Calculated properties

| Formula | Symmetry | System | Method | Remark | Result | measured |
|---|---|---|---|---|---|---|
| Mo-Pd compound MoPd2 | R-3m | - | r2SCAN | - | lattice parameter a 2.775 Å; lattice constant c 20.39 Å; density 11.31 g/cm³; average nearest-neighbor distance 2.741 Å; closest atom–atom distance 2.741 Å | - |
| KZnP | P-6m2 | Hg substituting for Zn, 7.14% Hg | HSE06 | - | lattice parameter a 4.102 Å; lattice constant c 5.158 Å; ⟨d⟩ from the doped site to its 3 NNs 2.503 Å; ΔV/V (per-atom volumes) 1.025 % | - |
| Zn5CdS3Se3 | Cm | aluminum incorporated on the zinc sublattice (AlZn) (site 3 of 5), 1 in every 15 substituted | r2SCAN | - | lattice parameter a 14.70 Å; cell parameter along the b axis 3.969 Å; lattice constant c 9.506 Å; ⟨d⟩ from the doped site to its 4 NNs 2.378 Å; ΔV/V (per-atom volumes) 1.070 % | - |
| Mg12RhIn3 | P4/mmm | - | r2SCAN | - | lattice parameter a 4.419 Å; lattice constant c 17.15 Å | - |
| Hf2ZrIrN (hafnium zirconium iridium nitride) | Cmcm | tin incorporated on the iridium sublattice (SnIr), 1 in every 6 substituted | r2SCAN | - | lattice parameter a 3.296 Å; cell parameter along the b axis 11.47 Å; lattice constant c 8.861 Å; ⟨d⟩ from the doped site to its 6 NNs 2.886 Å; ΔV/V (per-atom volumes) 1.330 % | - |
| ZrRuI6 (zirconium ruthenium iodide) | P31m | yttrium incorporated on the zirconium sublattice (YZr), 1 in every 6 substituted | r2SCAN+D3(BJ) | - | lattice parameter a 7.191 Å; lattice constant c 6.561 Å; ⟨d⟩ from the doped site to its 7 NNs 3.054 Å; ΔV/V (per-atom volumes) 0.849 % | - |
| Au-Cu-Ga compound Au6Cu2Ga | C2/m | - | r2SCAN | - | lattice parameter a 8.680 Å; cell parameter along the b axis 4.126 Å; lattice constant c 8.318 Å | - |
| BeSe17 (beryllium selenide) | P1 | - | rev-vdW-DF2 | doubtful | lattice parameter a 6.921 Å | - |
| La3InC | Pm-3m | - | PBEsol | - | lattice parameter a 5.165 Å; density 6.551 g/cm³; average nearest-neighbor distance 2.796 Å; mean separation ⟨d⟩ between carbon and its 6 closest neighbors 2.583 Å | a = 5.2 Å (powder X-ray diffraction) |
| Sn4Ge3Si9 | Pm | In substituting for Sn (next to 2 Si and 2 Sn), 1 in 8 | r2SCAN | - | lattice parameter a 7.091 Å; cell parameter along the b axis 4.040 Å; lattice constant c 13.53 Å; ⟨d⟩ from the doped site to its 4 NNs 2.628 Å; ΔV/V (per-atom volumes) -0.170 % | - |
| Sc-Ta-Ru-Fe compound ScTaRuFe | F-43m | - | PBEsol | - | lattice parameter a 6.190 Å; density 10.72 g/cm³; average nearest-neighbor distance 2.680 Å; closest atom–atom distance 2.680 Å | - |
| fergusonite lanthanum orthoniobate | C2/c | rhenium incorporated on the niobium sublattice (ReNb), 1 in every 4 substituted | HSE06 | - | lattice parameter a 7.229 Å; cell parameter along the b axis 11.49 Å; lattice constant c 5.145 Å; ⟨d⟩ from the doped site to its 4 NNs 1.878 Å; ΔV/V (per-atom volumes) -1.667 % | - |
| CsNa2Bi | P-3m1 | - | r2SCAN | - | lattice parameter a 5.611 Å; lattice constant c 11.56 Å | - |
| Mg-Sc-Zn-In compound MgScZnIn | F-43m | gold incorporated on the magnesium sublattice (AuMg), 1 in every 8 substituted | r2SCAN | - | lattice parameter a 6.810 Å; ⟨d⟩ from the doped site to its 8 NNs 2.901 Å; ΔV/V (per-atom volumes) -0.816 % | - |
| Zr-Mn-Sn compound ZrMn6Sn6 | P6/mmm | indium incorporated on the tin sublattice (InSn) (site 2 of 3), 1 in every 18 substituted | PBEsol | - | lattice parameter a 5.316 Å; lattice constant c 8.841 Å; ⟨d⟩ from the doped site to its 6 NNs 2.730 Å; ΔV/V (per-atom volumes) -0.015 % | - |
| ordered Sr0.75Ca0.25Al2 | R3m | - | r2SCAN | - | lattice parameter a 5.788 Å; lattice constant c 28.37 Å | - |
| La-Ru-Ga compound LaRu2Ga2 | I4/mmm | platinum incorporated on the ruthenium sublattice (PtRu), 1 in every 10 substituted | r2SCAN | - | lattice parameter a 4.440 Å; lattice constant c 9.557 Å; ⟨d⟩ from the doped site to its 4 NNs 2.521 Å; ΔV/V (per-atom volumes) 0.057 % | - |
| Pt-Ag-Cu compound PtAg2Cu3 | Cm | palladium incorporated on the platinum sublattice (PdPt), 1 in every 9 substituted | r2SCAN | - | lattice parameter a 4.729 Å; cell parameter along the b axis 2.729 Å; lattice constant c 13.28 Å; ⟨d⟩ from the doped site to its 12 NNs 2.756 Å; ΔV/V (per-atom volumes) -0.041 % | - |
| La4YSe5 (lanthanum yttrium selenide) | I4/mmm | chlorine incorporated on the selenium sublattice (ClSe) (next to 6 La), 1 in every 25 substituted | r2SCAN | - | lattice parameter a 4.266 Å; lattice constant c 30.20 Å; ⟨d⟩ from the doped site to its 6 NNs 3.053 Å; ΔV/V (per-atom volumes) -0.429 % | - |
| ordered YSe0.75S0.25 | Pm-3m | lanthanum incorporated on the yttrium sublattice (LaY) (next to 6 Se), 1 in every 16 substituted | r2SCAN | - | lattice parameter a 5.730 Å; ⟨d⟩ from the doped site to its 6 NNs 2.942 Å; ΔV/V (per-atom volumes) 1.316 % | - |
| ordered AlAs0.5Sb0.5 | Cm | selenium incorporated on the antimony sublattice (SeSb) (site 1 of 3), 1 in every 8 substituted | r2SCAN | - | lattice parameter a 7.765 Å; cell parameter along the b axis 25.23 Å; lattice constant c 3.862 Å; ⟨d⟩ from the doped site to its 6 NNs 2.776 Å; ΔV/V (per-atom volumes) -1.003 % | - |
| P2WO8 | P-1 | S substituting for O (site 4 of 6), 1 in 32 | r2SCAN+rVV10 | - | lattice parameter a 5.138 Å; cell parameter along the b axis 6.986 Å; lattice constant c 8.415 Å; ⟨d⟩ from the doped site to its 2 NNs 2.031 Å; ΔV/V (per-atom volumes) 7.082 % | - |
| Hg2ZnS3 (mercury zinc sulfide) | C2 | - | r2SCAN | - | lattice parameter a 6.441 Å; cell parameter along the b axis 4.513 Å; lattice constant c 9.489 Å | - |
| zinc metagermanate ilmenite | - | rhenium incorporated on the zinc sublattice (ReZn), 1 in every 8 substituted | r2SCAN | - | lattice parameter a 4.972 Å; lattice constant c 14.01 Å; ⟨d⟩ from the doped site to its 3 NNs 2.117 Å; ΔV/V (per-atom volumes) 1.378 % | - |